Calculated properties

formula, space group, case, experiment, functional, remark, result
monoclinic AlTe, "C2/m, No. 12", -, -, HSE06+D3(BJ), -, bulk modulus B 31 GPa
cubic CaNaP, "F-43m, No. 216", -, -, PET-OMat-S (machine-learned potential), -, Hill shear modulus 23.88 GPa; Hill Young's modulus EH 58.97 GPa; elastic stiffness constant C11 75.79 GPa; elastic stiffness constant C12 17.64 GPa; elastic stiffness constant C44 20.94 GPa; Poisson's ratio (Hill) 0.234
ZnIn2SnO6, R3, "Sb substituting for Sn, 1 in 7", -, PET-OMat-S+D3(BJ) (machine-learned potential), -, substitution energy 0.5 eV
cubic GaAs, -, "vanadium-for-gallium substitution, 1 out of 16", -, MGGAC, -, net μ_spin per cell 2.002 μ_B; largest on-site spin moment 1.979 μ_B
rhombohedral NbZr₂HfN₄(11-20) surface, "R-3m, No. 166", 6.4 Å thick layer, -, r2SCAN, -, DOS within ~0.2 eV of EF 0.474 states/eV per atom
Cr₂Mg₂O₇, -, "slab model of the (110) surface, ≈15-Å-thick layer with the outermost O substituted by S, indices in the ordered crystal's lattice basis", -, r2SCAN, -, IP 6.0 eV
orthorhombic WHfSi, "Pnma, No. 62", "tin-for-silicon substitution, 1 out of 8", -, HSE06, -, substitution energy 2.3 eV
triclinic ZrHfI₃BrCl₂, "P1, No. 1", -, -, r2SCAN+D3(BJ), -, mean atomic volume 34 Å³ per atom
trigonal W₂C, "P-31m, No. 162", "lead-for-tungsten substitution, 1 out of 18", -, r2SCAN, -, DOS within ~0.4 eV of EF 0.479 states/eV per atom
La2Pd3ZnSn4, C222, -, -, SG4, -, DOS within ~0.4 eV of EF 0.435 states/eV per atom
RhTeBr, C2/m, "sheet, 1 layer", -, HISS+SOC, -, computed lowest direct band-gap energy E_dir 2.562 eV
SrMn2Sb2, P-3m1, "Te substituting for Sb, 1 in 12", -, PBEsol+DMFT, -, max. long-lived d moment (PM state) 4.742 μ_B; largest instantaneous d-shell moment m_inst 4.771 μ_B
tetragonal BiBa₄Se₂, "I4₁/amd, No. 141", -, -, BEEF-vdW, "doubtful: the average over energy may be far from the value at the Fermi level itself, and can even change the other way", DOS within ~0.4 eV of EF 0.666 states/eV per atom
tetragonal Sn₅AuP₄(100) surface, "I4/mmm, No. 139", 7.8 Å thick layer, -, PET-MAD-S 1.6 (machine-learned potential), -, E_surf 0.5 J m⁻²
Ga6AlSn, P4/mmm, "neutral Ga vacancy (next to 4 Al and 8 Ga), 32-atom cell", -, HSE06, doubtful, DOS within ~0.4 eV of EF 0.425 states/eV per atom
rhombohedral Al₂PtSr, "R-3m, No. 166", -, -, PBEsol, -, elastic stiffness constant C13 19.00 GPa; elastic stiffness constant C33 89.08 GPa; elastic stiffness constant C44 21.10 GPa; Poisson's ratio (Hill) 0.264; longitudinal sound velocity vl (polycrystalline) 4.299 km s⁻¹; transverse acoustic velocity vT in polycrystalline form 2.436 km s⁻¹
rhombohedral VTiTa₃C₅, "R3m, No. 160", "neutral vacant carbon site (site 4 of 5), cell size N_atoms = 40", -, mBEEF, "doubtful: the cells may differ in a second way, such as a distortion that only some of them made, so their differences needn't come from the stated change", DOS within ~0.4 eV of EF 0.354 states/eV per atom
BaMoO4, P21/m, -, "BaMoO4 (scheelite, I41/a): optical gap 4.3 eV (powder, solid-state synthesis at 900 C, crystallite size 154 nm, UV-Vis absorption)", HSE06, -, computed band gap 5.8 eV
cubic Au₄LaCa₃, "Im-3m, No. 229", -, -, r2SCAN, -, cell parameter a 7.295 Å
orthorhombic NiCaSi₂(001) surface, "Cmcm, No. 63", 5.8 Å thick layer, -, mBEEF, doubtful, DOS within ~0.2 eV of EF 0.561 states/eV per atom
ZnAl2Se4, I41/amd, "Ga substituting for Al, 1 in 8", "undoped ZnAl2Se4 (I-4): band gap 3.5 eV (single crystal, 298 K)", HSE06, -, computed maximum gap around the Fermi energy 1.910 eV; computed energy separation between the highest filled and lowest empty states 1.910 eV
YTaO4, Pmn21, -, "YTaO4 (M' monoclinic, P2/c): formation enthalpy -2067 kJ/mol (powder, 298 K, oxide melt solution calorimetry with literature oxide enthalpies)", MACE-MPA-0 (machine-learned potential), -, formation energy per atom -3.2 eV/atom
tetragonal Sn₃IrLa(100) surface, "I4mm, No. 107", 9.5 Å thick layer, -, HSE12s, doubtful, DOS within ~0.2 eV of EF 0.402 states/eV per atom
Ru3RhPt2, P3m1, "(11-20) surface, 5.4 Å film", -, HSE06, -, computed band gap 0.0 eV